{"formula": "Na6BaI8", "sg": "Fm-3m", "xc": "r2SCAN+rVV10", "magnetization M [μB per atom]": 0.00}
{"formula": "Ca2Cu3Si5", "sg": "Ibam", "xc": "HSE", "computed bandgap energy [eV]": 0.00}
{"formula": "TiRe3", "sg": "P63/mmc", "xc": "PBEsol+DMFT at 600 K with a fixed double counting", "magnetic-ion PDOS normalized to the total DOS at the poorer DMFT gap edge (0 when the gap is absent or determined by a wide band) [%]": 0.00}
{"formula": "K3TaTe4", "sg": "I-43m", "xc": "PBEsol+DMFT at 600 K with a fixed double counting, paramagnetic", "gap in the paramagnetic DMFT spectral function [eV]": 1.4, "largest instantaneous local magnetic moment along one axis from DMFT [Bohr magnetons]": 1.65, "largest long-time local moment (z component, paramagnetic DMFT) [Bohr magnetons]": 0.00}
{"formula": "PbSb2O6-type calcium metaantimonate", "xc": "HSE", "computed bandgap energy [eV]": 4.78, "observed": "band gap 3.6 eV (layered structure)"}
{"formula": "PdSbTe", "sg": "P213", "xc": "r²SCAN", "atomic volume [Å³ per atom]": 24.1, "observed": "volume 23.27 Å³/atom (diffraction)"}
{"formula": "wurtsalt ZnZrN2", "sg": "P3m1", "xc": "AFQMC on cohesion (against r2SCAN)", "AFQMC correction to E_coh [eV atom⁻¹]": 0.13}
{"formula": "TaMn2B4", "sg": "Immm", "xc": "r²SCAN", "largest site-resolved magnetic moment [Bohr magnetons]": 2.35, "μ_0M_s [T]": 0.88, "abs(P(EF)) [%]": 20, "energetic preference for ferromagnetism over the lowest-lying alternative ordering [meV per magnetic atom]": 61}
{"formula": "tetragonal thallium indium ditelluride", "xc": "r2SCAN+rVV10", "energy release (−ΔE) on reactive uptake of O2 [eV per molecule]": 4.57, "first-step O2 uptake by mass [%]": 4.2}
{"formula": "Mn5Co6Al", "sg": "Cmmm", "xc": "r²SCAN", "formation energy from the elements [eV atom⁻¹]": -0.20}
{"formula": "SrLu2Te4", "sg": "Pnma", "xc": "r²SCAN", "bulk modulus B [GPa]": 45}
{"formula": "nickel oxalate (NiC2O4)", "sg": "P21/c", "case": "transition: Néel", "xc": "HSE06 fit to orders", "T_N^MF (HSE06, energy mapping) [K]": 60, "HSE06 Weiss constant from a fit to ordered spin states [K]": -57, "HSE06 spin-wave bandwidth from exchange constants fitted to magnetic orderings [meV]": 16, "spin-wave velocity (HSE06, total-energy mapping) [km s⁻¹]": 9.0}
{"formula": "Cu2HgSnTe4", "sg": "I-42m", "xc": "r²SCAN", "magnetization M [μB per atom]": 0.00}
{"formula": "Hf4CuSi4", "sg": "C2/m", "xc": "r²SCAN", "formation energy from the elements [eV atom⁻¹]": -0.80}
{"formula": "Nb21S8", "sg": "I4/m", "xc": "r²SCAN", "magnetization M [μB per atom]": 0.00}
{"formula": "AgAu7Al2", "sg": "I4/mmm", "case": "(105) surface", "xc": "r²SCAN", "surface energy γ [J/m2]": 0.93}
{"formula": "GaSiO3", "sg": "P-31m", "xc": "r²SCAN", "magnetization M [μB per atom]": 0.00}
{"formula": "Ti4Ir3", "sg": "I4/mmm", "xc": "r²SCAN", "remark": "the magnetic order is undecided", "magnetization M [μB per atom]": 0.10}
{"formula": "PdThS2", "sg": "P3m1", "xc": "rev-vdW-DF2", "formation energy from the elements [eV atom⁻¹]": -1.46}
{"formula": "Bi3SbS6", "sg": "P21/m", "case": "(100) slab", "xc": "r2SCAN+rVV10", "surface energy γ [J/m2]": 0.28}
{"formula": "potassium iodide (KI)", "sg": "Fm-3m", "xc": "r²SCAN", "bulk modulus B [GPa]": 12, "observed": "bulk modulus 12.7 GPa (4.2 K)"}
{"formula": "Mg2ZnAs2", "sg": "P3m1", "xc": "G₀W₀@HSE06", "min. Eg^dir (G0W0, HSE06 start) [eV]": 1.79, "minimum direct gap minus fundamental gap (G0W0 on HSE06) [eV]": 0.27}
{"formula": "PdSe4S2I2", "sg": "P-1", "xc": "r²SCAN", "r2SCAN electronic dielectric constant": 9.23}
{"formula": "In2SnS", "sg": "I-42d", "xc": "r2SCAN+rVV10", "shear modulus G [GPa]": 17, "Young's modulus E [GPa]": 46}
{"formula": "Rb3BP2", "sg": "C2/c", "xc": "diffusion Monte Carlo on cohesion (with LDA's fixed nodes)", "cohesive energy E_coh from diffusion quantum Monte Carlo [eV atom⁻¹]": 3.08}
{"formula": "Ba2CrO5", "sg": "C2/m", "xc": "HSE", "computed minimum direct band gap [eV]": 2.37}
{"formula": "Ba3Sb2P", "sg": "P-62m", "case": "(21-32) slab", "xc": "r²SCAN", "remark": "may be polar", "surface energy γ [J/m2]": 0.59}
{"formula": "PaUC2", "sg": "R-3m", "xc": "r²SCAN", "formation energy from the elements [eV atom⁻¹]": -0.41}
{"formula": "ordered AlSb0.25As0.75", "sg": "P-43m", "xc": "r2SCAN+rVV10", "density ρ [g/cm3]": 3.89, "ΔE vs. competing phases [meV per atom]": 30, "atomisation energy per atom [eV atom⁻¹]": 3.85}
{"formula": "ScBC", "sg": "Cmcm", "case": "compare: mixture", "xc": "PBEsol against the same mixture relaxed again", "energy above the competing phase assemblage at the GGA-PBEsol level [meV per atom]": 125}
{"formula": "Fe3In3Sn4", "sg": "Im-3m", "case": "(100) slab", "xc": "r²SCAN", "surface energy γ [J/m2]": 0.77}
{"formula": "MgHf2N3", "sg": "Pnma", "case": "(102) slab", "xc": "r²SCAN", "E_vac − EF [eV]": 2.15}